Computed values

Crystal & Symmetry & Functional & Remark & Volume [Å³/atom] & expt. \\
\hline
Ru3Sn7 & Im-3m & BEEF-vdW & - & 21.6 & volume = 20.46 Å³/atom (293 K, diffraction) \\
potassium tetracyanozincate & Fd-3m & r2SCAN & - & 22.2 & volume = 22.41 Å³/atom (diffraction) \\
BaFe2Se3 & Pnma & optB86b-vdW & - & 23.4 & volume = 25.21 Å³/atom (300 K, diffraction) \\
CdCl2-type ferrous chloride & - & PET-OMATPES (a learned potential that was trained on r2SCAN), at its own relaxed structure and not DFT's & - & 22.1 & volume = 21.91 Å³/atom (diffraction) \\
scacchite (manganese(II) chloride) & R-3m & HSE06+D3 & D3 may have made this false & 22.1 & - \\
rubidium tetrachlorocuprate & Cmce & LAK & - & 28.6 & volume = 28.70 Å³/atom (diffraction) \\
parawollastonite-type cadmium metasilicate & - & r2SCAN+D4 & - & 12.6 & volume = 12.62 Å³/atom (293 K, diffraction) \\
cadmium telluromolybdate & P-421m & revPBE+D3 & D3 may have made this false & 14.2 & volume = 14.07 Å³/atom (293 K, diffraction) \\
indium(I) iodide & Cmcm & BEEF-vdW & - & 42.3 & volume = 37.35 Å³/atom (diffraction) \\
α-bismuth oxide & P21/c & BLYP & - & 18.7 & volume = 16.47 Å³/atom (diffraction) \\
Sr3Cu2Sc2O5S2 & I4/mmm & B3LYP & - & 16.0 & volume = 15.42 Å³/atom (diffraction) \\
BN & F-43m & MS2 & - & 5.8 & volume = 5.91 Å³/atom (diffraction) \\
Sm2Ti2O5S2 & I4/mmm & r2SCAN & - & 15.3 & volume = 15.22 Å³/atom (diffraction) \\
Fe3C-type Pd3Si & - & rev-vdW-DF2 & - & 14.6 & - \\
TiP-type molybdenum monocarbide & - & vdW-DF-cx & - & 10.3 & - \\
NZP-type RbTi2(PO4)3 & - & BEEF-vdW & - & 13.6 & volume = 12.97 Å³/atom (295 K, diffraction) \\
D03 triiron silicide & - & r2SCAN & - & 11.1 & volume = 11.24 Å³/atom (diffraction) \\
B2 ScCu & Pm-3m & HSEsol & - & 16.8 & volume = 17.26 Å³/atom (diffraction) \\
Na3VB6O13 & P212121 & PBE & it relaxed far from the starting structure & 11.3 & volume = 10.77 Å³/atom (273 K, diffraction) \\
FeSiO3 & Pbca & HSE06 & - & 11.2 & volume = 10.94 Å³/atom (297 K, diffraction) \\
Nb3Se5Cl7 & P21/m & optB88-vdW & - & 25.1 & volume = 24.81 Å³/atom (diffraction) \\
Ba5(BO3)3F & Pnma & revPBE & - & 17.3 & volume = 16.12 Å³/atom (293 K, diffraction) \\
Cu2O(SO4) & C2/m & HSEsol & - & 11.7 & volume = 11.94 Å³/atom (diffraction) \\
TiRh & P4/mmm & BEEF-vdW & - & 15.1 & volume = 14.95 Å³/atom (diffraction) \\
KEuPSe4 & P21/m & r2SCAN+D3 & - & 28.4 & volume = 29.30 Å³/atom (173 K, diffraction) \\
demicheleite-(Br) (bismuth sulfobromide) & Pnma & HSE06 & - & 30.6 & volume = 26.00 Å³/atom (diffraction) \\
skutterudite CoAs3 & Im-3 & r2SCAN & - & 17.2 & volume = 17.26 Å³/atom (diffraction) \\
cobalt phosphorus trisulfide & C2/m & rev-vdW-DF2 & - & 17.4 & - \\
szomolnokite (FeSO4·H2O) & - & MS2 & - & 10.2 & volume = 10.10 Å³/atom (113 K, diffraction) \\
Cu12Sb4S13 & I-43m & r2SCAN+D4 & - & 18.6 & volume = 19.00 Å³/atom (295 K, diffraction) \\
wurtz-stannite Li2CdGeS4 & - & PBEsol & - & 20.9 & volume = 21.10 Å³/atom (296 K, diffraction) \\
GaNb4S8 & F-43m & vdW-DF2 & - & 21.1 & volume = 19.14 Å³/atom (293 K, diffraction) \\